At the HSE06 level, a (11-20) film of Ga2NAs (ca. 7 Å thick, in the ordered crystal's own setting) (remark: doubtful: this k-mesh is coarse for a metal) shows an electron affinity of 4.04 eV. According to optB88-vdW, neutral interstitial N (N_i) in tungsten molybdenum carbide (WMo2C3) in P-6m2, No. 187 (pure-element reservoirs, 24-atom supercell) (remark: doubtful: it includes the strain energy of another functional's geometry) has an E_f of 3.88 eV. According to LDA, a sheet of InGaSSe in P3m1, No. 156 (1 ML) (remark: doubtful: it includes the strain energy of another functional's geometry) has an enthalpy of formation of -0.49 eV per atom. At the LAK level, neutral Ni on the Zr site (NiZr) in cubic Laves phase ZrNi2 (24-atom supercell) shows an electronic density of states near the Fermi level (within about 0.4 eV) of 0.789 states/eV per atom. At the PBE level, the (100) surface of VNbS4 in Cmmm (12.3 Å film) shows an electronic density of states near the Fermi level (within about 0.2 eV) of 0.690 states/eV per atom. At the PBE level, an As dopant on a P site (AsP) in MgCdPI in P3m1, No. 156 ((0001) biaxial strain ε∥ = -1% (ordered-cell indexing), 1 of 9 sublattice sites) shows a lattice constant a of 4.302 Å and an avg. dopant–NN distance (4 neighbors) of 2.565 Å. At the PBE level, a (110)-oriented surface of ordered Sn0.5Si0.5O2 in I4_1/amd, No. 141 (film thickness 7.0 Å) shows an E_surf of 0.95 J m⁻². According to PBE, a Ga dopant on a Ni site (GaNi) (next to 8 Fe and 4 Pt) in Fe-Co-Pt-Ni compound Fe4CoPtNi2 in P4/mmm, No. 123 (on 1 of 8 sublattice sites) (remark: doubtful: it includes the strain energy of another functional's geometry) has an energy of substitution of -0.43 eV. According to PBE, N substituting for O (site 1 of 2) in HfZrSi2O8 in I-4m2 (4.17% N) has a lattice constant a of 6.663 Å, a cell parameter along the c axis of 6.031 Å, a mean separation between the doped site and its nearest neighbour (NN) of 1.718 Å and a volume change per atom of 0.643 %. According to PBE, a (100)-oriented surface of Si3Ge2Sn in Imm2, No. 44 (slab thickness 4.1 Å, H-passivated) has a surface energy referenced to the bulk and molecular H2 of 0.225 J m⁻². Experiment gives MgGeO3 (C2/c) a volume of 10.88 Å³/atom (293 K, diffraction). According to LDA, MgGeO3 in C2/m, No. 12 has a cell volume per atom of 10.0 Å³/atom. At the HSE06@PBE level, a (001)-oriented surface of rutile HfO2 (film thickness 11.2 Å) shows an ionisation energy of 6.71 eV. According to PBEsol, Ga3Al3As2N4 in Cm, No. 8 has a mass per unit volume of 4.937 g/cc, an average nearest-neighbor distance ⟨dNN⟩ of 2.016 Å, a lattice constant a of 5.878 Å, a lattice constant b of 10.32 Å, a cell parameter along the c axis of 5.497 Å and a β (conventional cell) of 90.27 deg. As measured, Fe (phase not stated) has a mean surface energy of 2.08 J/m² (at melting point). According to LDA, a (0001)-oriented surface of hcp Fe in P6_3/mmc, No. 194 (film thickness 3.8 Å) (remark: doubtful: it includes the strain energy of another functional's geometry) has an E_surf of 3.39 J m⁻². According to LDA, a neutral Cs vacancy in CsKTeCl6 in F-43m (36-atom cell, from the pure elements) (remark: doubtful: it includes the strain energy of another functional's geometry) has an E_f of 5.43 eV. According to PBE, a (010) film of Ti-Al compound TiAl2 (thickness ≈ 12 Å, Co substituted for the outermost Al) has a vacuum work function of 3.86 eV.